According to OFR2, hexagonal WPt5 (P-62m) (pressurized to 1.5 GPa) has a volume of 15.0 Å³ per atom.
According to r2SCAN, La6As2SbBi3 (C2/m) (at 1.5 GPa) has a lowest zone-centre optic mode frequency (negative when imaginary) of 46.83 cm^-1.
According to HSEsol, tetragonal Co3InAl2 (P4/mmm) (remark: without LO-TO splitting) has a highest optical phonon frequency at Γ of 435 cm^-1.
At the HSE06 level, NaLiAu2F8 (C2/m) (+2.4% biaxial strain in the (001) plane) shows a unit-cell edge length a of 9.557 Å, a b of 6.750 Å, a lattice constant c of 7.224 Å, a calculated density of 5.224 g/cm3, a mean nearest-neighbor separation of 1.946 Å and a minimum first-shell coordination distance d_min of F of 1.911 Å.
According to PET-OMAD-S (machine-learned potential), rhombohedral In4AlP2Sb3 (R3m) has a lowest zone-centre optic mode frequency (negative when imaginary) of 27.74 cm^-1.
At the r2SCAN+SOC level, Mg2YZn3 (P4/mmm) (remark: doubtful) shows an average DOS within approximately ±0.2 eV of the Fermi level of 0.432 states/eV per atom.
At the MACE-MPA-0 (machine-learned potential) level, AlRh2Si (P4/mmm) shows a bulk elastic modulus of 212 GPa.
According to r2SCAN+D3(BJ), orthorhombic Ge2N2O (Cmc21) has a volume of 13.6 Å³ per atom. Experimentally, it has a volume of 13.68 Å³/atom (diffraction).
According to HSE06, rhombohedral Ba2CuAg (R3m) has an average DOS within approximately ±0.2 eV of the Fermi level of 0.593 states/eV per atom and a mean Fermi velocity ⟨vF⟩ of 4.367 10⁵ m/s.
At the r2SCAN level, orthorhombic BeZnSeTe (Pmm2) (under uniaxial strain of +1.2% in the [001] direction) shows a volume of 22.8 Å³ per atom.
According to HSE06, trigonal Ga3AlAs4 (P3m1) has a calculated lowest direct bandgap of 1.488 eV. In experiments on Ga0.75Al0.25As (alloy, F-43m), the band gap is 1.81 eV (film, 300 K, direct, reflectivity).
At the r2SCAN level, cubic Sc2CdIn (Fm-3m) shows an E_f of -0.46 eV/atom.
According to HSE06, monoclinic La2AsTe (C2/m) has a calculated E_gap of 0.00 eV.
According to PBEsol, hexagonal PdCu2Sn2 (P-6m2) has an average DOS within approximately ±0.2 eV of the Fermi level of 0.282 states/eV per atom, a Hill shear modulus of 34.87 GPa, a Hill-averaged Young's modulus of 94.72 GPa, an elastic stiffness constant C11 of 163.4 GPa, an elastic stiffness constant C12 of 113.9 GPa and an elastic stiffness constant C13 of 54.58 GPa.
At the r2SCAN level, tetragonal InSn (P4/mmm) shows an E_f of 0.12 eV/atom.
At the PBEsol level, trigonal Sn3Ge8Pb (P3m1) (-2.25% isotropic strain within the (11-20) plane) shows a volume of 26.4 Å³ per atom.
At the rev-vdW-DF2 level, rock-salt ZrC shows an average DOS within approximately ±0.2 eV of the Fermi level of 0.152 states/eV per atom and a mean Fermi velocity ⟨vF⟩ of 5.596 10⁵ m/s.
According to PBEsol, BaCaF4 (Cmc21) has a calculated lowest direct bandgap of 6.472 eV.
According to TM, Ti3Mg2 (R-3m) has an E_f of 0.23 eV/atom.
At the PBEsol level, monoclinic Cd4HgSSeTe3 (Cm) shows a volume of 30.9 Å³ per atom.
According to optB86b-vdW, rhombohedral Hf2TaN2 (R-3m) has a volume of 13.3 Å³ per atom.
According to LDA, tetragonal Be2CuAlTe4 (I-42m) (pressurized to 1.5 GPa) has a volume of 23.4 Å³ per atom.
According to LDA, cubic Ca3CdF8 (Pm-3m) has an E_f of -3.80 eV/atom.
At the SevenNet-0 (machine-learned potential) level, trigonal BaLaNi2Bi2 (P-3m1) (remark: without LO-TO splitting) shows a highest optical phonon frequency at Γ of 133 cm^-1.
At the r2SCAN level, orthorhombic InAu2Sb (Pmmm) (remark: doubtful) shows an average DOS within approximately ±0.2 eV of the Fermi level of 0.373 states/eV per atom.
According to PBEsol, MgIn2GeO6 (R3) (remark: without LO-TO splitting) has a highest optical phonon frequency at Γ of 640 cm^-1.
At the r2SCAN+rVV10 level, trigonal Hf3Pt2SSe9 (P3m1) (under uniaxial strain of -1% in the [1-100] direction) (remark: without LO-TO splitting) shows a highest optical phonon frequency at Γ of 309 cm^-1.
According to MACE-MPA-0 (machine-learned potential), triclinic Hf2NbV5S12 (P1) (+1.2% isotropic strain within the (001) plane) has a volume of 20.0 Å³ per atom.
According to PET-OMAD-S (machine-learned potential), tetragonal BeCdSe2 (I-42d) has a lowest zone-centre optic mode frequency (negative when imaginary) of 62.05 cm^-1, an average lattice thermal conductivity at room temperature of 7.720 W/m·K, a κ_lat ⊥ c at room temperature of 8.307 W/m·K, a lattice thermal conductivity κL along c at room temperature of 6.546 W/m·K and an average lattice thermal conductivity of the isotopically pure crystal at room temperature of 8.000 W/m·K.
At the rev-vdW-DF2 level, monoclinic Al2TeS4 (C2/m) shows a hole effective mass (harmonic mean over directions) of 0.893 mₑ.
At the LDA level, tetragonal HfRhCuZn (I-4m2) shows an E_f of -0.44 eV/atom.
According to PET-MAD-S 1.6+D3(BJ) (machine-learned potential), tetragonal TaP (I41md) (under uniaxial strain of -0.8% in the [110] direction) has a lowest zone-centre optic mode frequency (negative when imaginary) of 133.1 cm^-1.